First-principles data

[HSE06+D3] monoclinic Sb2SSeTe (Cm), ultrathin sheet, thickness of 2 layers: theoretical band gap = 0.6 eV
[HISS+SOC] orthorhombic CsNa2H2F(010) surface (Immm), film thickness 6.9 Å: theoretical band gap = 4.4 eV
[HSEsol] tetragonal Co2ZnGe (P4/mmm): theoretical band gap = 0.0 eV
[GAM] rhombohedral Ti4Ir3 (R-3): theoretical band gap = 0.0 eV
[DFT-r2SCAN] rhombohedral Mn3Fe5(11-20) surface (R-3m), film thickness 4.8 Å (remark: doubtful): theoretical band gap = 0.0 eV
[GW (G₀W₀@r2SCAN)] tetragonal Na3SbO4 (P4122): theoretical band gap = 4.8 eV
[HISS] tetragonal Cs2InCrI2Cl4 (I4/mmm): theoretical band gap = 1.7 eV
[DFT-HSE06] trigonal MnFePdNi(11-20) surface (P3m1), film thickness 3.8 Å: theoretical band gap = 0.0 eV
[DFT-HSE06] La2AsTe (P4/mmm): theoretical band gap = 0.0 eV
[DFT (LDA)] rhombohedral V3Mo2 (R-3m): theoretical band gap = 0.0 eV
[DFT-PBEsol] monoclinic NbVP8 (C2): theoretical band gap = 0.0 eV
[DFT-HSE06] LaNbO4 (Cmc21): theoretical band gap = 4.5 eV; vs observed: LaNbO4 (C2/c): optical gap 4.35 eV (from a fit that allows for excitons, at an unstated temperature, by diffuse reflectance, on a powder)